Experimentally, SrNb2O6 (P21/c) has a band gap of 4.18 eV (powder, UV-vis diffuse reflectance absorption edge). hybrid DFT (HSE06) predicts that SrNb2O6 in P63/m has a calculated E_g of 5.4 eV.
r2SCAN+rVV10 gives HoO(OH) in Pmn21 (remark: 4f levels left out) a calculated E_g of 4.6 eV.
r2SCAN+U gives Nb1 O6 Sr2 V1 in I4/m a calculated E_g of 0.5 eV.
Experimentally, Te1 Y1 (Fm-3m) has a band gap of 0 eV (a metal, no gap). DFT (PBE) gives Te1 Y1 in P6₃/mmc a calculated E_g of 0.0 eV.